Ba2UCrO6 (Fm-3m): theory against experiment

### Lattice constant a
| source | value | notes |
|---|---|---|
| measured | 8.297 Å | experimental value quoted from Galasso |
| PBEsol | 8.24 Å | calculated |